First-principles data

TiAlCo2 [P4/mmm, #123]
functional: mBEEF
density of states within about 0.2 eV of the Fermi energy: 0.309 states/eV per atom
avg. Fermi velocity vF: 4.488 10⁵ m/s
near-EF spin polarization: 92.57 %
max. atomic spin moment ms: 0.892 μ_B
experimental value: TiAlCo2 (Fm-3m): ordered moment = 0.35 μB (for Co)

Ti3Mo5 [Cmmm]
functional: r2SCAN
V/N: 15.7 A^3/atom

SbAs [C2/c, #15]
functional: HSE06+D3(BJ)
remark: doubtful: it includes the strain energy of another functional's geometry
heat of formation: 0.05 eV atom⁻¹

MoCo4Al5 [P4/mmm, #123], (001) plane strained biaxially by +2.4%
functional: r2SCAN+SOC
remark: doubtful
elastic strain energy: 13.63 meV per atom

ZrNi2P2 [I4/mmm, #139]
functional: PBEsol
heat of formation: -0.97 eV atom⁻¹

CsCl-type CdTe
functional: TPSS
density of states within about 0.2 eV of the Fermi energy: 0.771 states/eV per atom
avg. Fermi velocity vF: 7.247 10⁵ m/s

C28H24N2O4S4 [P-1]
functional: rVV10
electron effective mass m*: 2.13 mₑ

MgBi2Te4 [R-3m, #166]
functional: GW (G0W0 from r2SCAN)
calculated band gap: 1.22 eV

SnBe3S3Se [Pmm2, #25]
functional: PBEsol
lowest zone-center optical phonon frequency (negative if imaginary): 22.40 cm-1

VCo2Sn [Fm-3m]
functional: PBEsol+SOC
total magnetic moment per atom: 0.73 Bohr magnetons per atom
experimental value: saturation moment per atom = 0.302 μB (L2_1 Heusler)

Zr3Fe2Cu [P4/mmm, #123]
functional: PBEsol
lowest zone-center optical phonon frequency (negative if imaginary): 56.80 cm-1

Mg3Y3Au2Cu [P-62m]
functional: LDA
remark: doubtful: it includes the strain energy of another functional's geometry
heat of formation: -0.54 eV atom⁻¹

delafossite AgAlO2 [R-3m, #166], ε_[1-100] = -0.8%, uniaxial
functional: LDA
V/N: 10.6 A^3/atom
experimental value: unstrained AgAlO2 (P63/mmc): volume = 11.09 Å³/atom (diffraction)

Sc3Y2Al2N7 [R3m, #160]
functional: r2SCAN
hole effective mass mh* harmonically averaged over directions: 0.454 mₑ

Sc4Mn2Fe2Si3Ge [Pm, #6]
functional: MACE-MPA-0 (machine-learned potential)
remark: doubtful: it relaxed to a cell whose proportions differ from the given one's by over 8%
V/N: 15.5 A^3/atom

VCo2Ga [Pm-3m]
functional: BEEF-vdW
remark: doubtful: it includes the strain energy of another functional's geometry
heat of formation: -0.22 eV atom⁻¹
experimental value: VCo2Ga (Fm-3m): formation enthalpy = -113.6 kJ/mol, or -0.2943 eV/atom (powder, 298 K, high-temperature direct synthesis calorimetry)

CsTlTaCl6 [P3m1, #156]
functional: MACE-MPA-0 (machine-learned potential)
remark: doubtful: it relaxed to a cell whose proportions differ from the given one's by over 8%
V/N: 33.4 A^3/atom

RhSn2 [Fm-3m, #225]
functional: HSE12s
lowest zone-center optical phonon frequency (negative if imaginary): 145.2 cm-1

MoRuIrO6 [P-3m1], at 6 GPa
functional: PBEsol
remark: doubtful: the cell isn't fully relaxed
V/N: 9.3 A^3/atom

LaZn2In [Fm-3m]
functional: PET-OMat-S (machine-learned potential)
Debye temperature from elastic constants: 214.2 K

BaZnGa2Ge [I-4m2, #119]
functional: SOGGA
heat of formation: -0.41 eV atom⁻¹

Ti7FeN2 [Fm-3m, #225]
functional: MACE-MPA-0 (machine-learned potential)
remark: not the ground state
longitudinal sound speed in the polycrystalline material: 6.907 km s⁻¹
transverse elastic wave velocity in the polycrystal: 3.642 km s⁻¹
Debye temperature from elastic constants: 504.4 K

Ti2Ge2Te7 [C2/m]
functional: r2SCAN
density of states within about 0.4 eV of the Fermi energy: 0.469 states/eV per atom

Sc7Pd2Te2 [Imm2], on the lattice of Sc7Ni2Te2
functional: r2SCAN
density of states within about 0.4 eV of the Fermi energy: 0.835 states/eV per atom